We ran HSE06@PBE on a Cd atom occupying a Ga lattice site (CdGa) in a sheet of InGaS2 (1 out of 9) (remark: doubtful) and found that its CBM depth below vacuum is 5.67 eV.

When the (10-11) Li2SnN2 surface in P-3m1 (5.1 Å thick film) is calculated with revTPSS, the CBM depth below vacuum is 2.63 eV.

When a freestanding sheet of ScGe2SbSe5 is calculated with WC (remark: doubtful), the CBM depth below vacuum is 4.07 eV.

When a sheet of GaS in R3m (1 layer) is calculated with PBE+D3(BJ), the CBM depth below vacuum is 3.69 eV.

When the (101) InTe surface in I4/mcm (8.1 Å thick film) is calculated with PBEsol, the CBM depth below vacuum is 4.07 eV.

When a freestanding sheet of In4Te2SeS is calculated with PBEsol, the CBM depth below vacuum is 4.48 eV.

When a freestanding sheet of CdTeMoO6 in P-42_1m (number of layers: 2) is calculated with WC, the CBM depth below vacuum is 5.09 eV.

We ran PBE+D3(BJ) on the (110) CsRbCl2 surface in P4/mmm (10.1 Å thick film) and found that its CBM depth below vacuum is 1.15 eV.

We ran PBE+D3 on a freestanding sheet of AuAlSe2 in Pmn2_1 (number of layers: 3) (remark: doubtful) and found that its CBM depth below vacuum is 4.69 eV.

Experiment gives CdS (P63mc) an electron affinity of 4.8 eV (single crystal, photoemission). When the (110) surface of zinc-blende CdS in F-43m (6.2 Å film) is calculated with PBE0@PBE, the CBM depth below vacuum is 3.47 eV.

Experimentally, ZrO2 (phase not stated) has an electron affinity of 2.5 eV. We ran PBEsol on the (100) ferroelectric orthorhombic ZrO2 surface (10.5 Å thick film) and found that its CBM depth below vacuum is 3.82 eV.

When ZnGeP2 (I-42d) is measured, the electron affinity is 3.58 eV. When the (110) chalcopyrite-type ZnGeP2 surface (7.8 Å thick film) is calculated with PBE+D3, the CBM depth below vacuum is 4.58 eV.

We ran r²SCAN on the (001) CdSb surface in Pbca (4.4 Å thick film) and found that its CBM depth below vacuum is 3.43 eV.

We ran LAK on a freestanding sheet of Hf2SnS3Se3 in Cm (number of layers: 2) and found that its CBM depth below vacuum is 5.39 eV.

When the (010) surface of AlNbO4 in Pbcn (16.9 Å film) is calculated with HSE06@PBE, the CBM depth below vacuum is 3.32 eV.

When a sheet of In2TeSe in R3m (1 layer) is calculated with PBE+D3(BJ) (remark: doubtful), the CBM depth below vacuum is 4.42 eV.